DFT results

r2SCAN run on TiRu6Al in Pmm2 finished: reflectivity at 589 nm = 66.49 %, n at 589 nm = 4.209, extinction coefficient at 589 nm = 4.808, n at 193 nm = 0.909, extinction coefficient at 193 nm = 2.619
PBEsol run on La2RhIn4Pb2 in I4/mmm, on the lattice of La2RhIn4Ge2 finished: elastic tensor component C33 = 199.5 GPa, elastic tensor component C44 = 16.59 GPa, ν (Hill average) = 0.352, longitudinal wave velocity of the polycrystalline aggregate = 3.989 km s⁻¹, transverse acoustic velocity vT in polycrystalline form = 1.907 km s⁻¹, ΘD (elastic) = 222.6 K
MACE-MPA-0 (machine-learned potential) run on MnGa2Al6 in P-62m finished: polycrystalline shear modulus in the Voigt-Reuss-Hill approximation = 23.23 GPa, VRH Young's modulus = 63.42 GPa, elastic tensor component C11 = 120.5 GPa, elastic tensor component C12 = 73.32 GPa, elastic tensor component C13 = 62.24 GPa, elastic tensor component C33 = 86.05 GPa
LDA run on 3R-MoS2 in R3m, +4.5% shear strain between [1-100] and [0001] finished: direction-averaged hole mass mh (harmonic mean) = 0.655 m0, strain energy Es = 3.260 meV atom⁻¹, shear stress τ = 1.443 GPa [lab value: unstrained MoS2 (2H, P63/mmc): hole mass = 0.8 m_e (in the basal plane, 20 K, ARPES)]
r2SCAN run on AgCu₂AsSe₄ in I4̄2m, #121, constrained to the AgCu₂SbSe₄ lattice finished: elastic tensor component C33 = 62.64 GPa, elastic tensor component C44 = 28.10 GPa, ν (Hill average) = 0.305, longitudinal wave velocity of the polycrystalline aggregate = 3.742 km s⁻¹, transverse acoustic velocity vT in polycrystalline form = 1.983 km s⁻¹, ΘD (elastic) = 228.2 K
r²SCAN+rVV10 run on CrF₆ in R3̄, #148, -0.75% (112̄0) biaxial strain (remark: doubtful: two programs disagree under rev-vdW-DF2) finished: V/N = 11.6 Å^3/atom
PBEsol run on Fe₂Rh₃Ge in P3̄m1, #164 finished: n at 193 nm = 1.405
PET-MAD-S 1.6 (machine-learned potential) run on Y3RuZn3Ge2 in P-62m (remark: without LO-TO splitting) finished: ω_max(Γ) = 206 1/cm
r2SCAN run on ordered Rb₀.₅K₀.₅C in Cc, #9 finished: V/N = 27.6 Å^3/atom
r2SCAN run on TaSTe in F4̄3m, #216 finished: V/N = 24.8 Å^3/atom
LDA run on TaOsAgO₆ in P312, #149, +2% (0001) biaxial strain finished: magnetization M = 0.06 μ_B/atom
HSE06 run on ordered Hf₀.₇₅Ti₀.₂₅S₂, isolated sheet finished: IP = 6.88 eV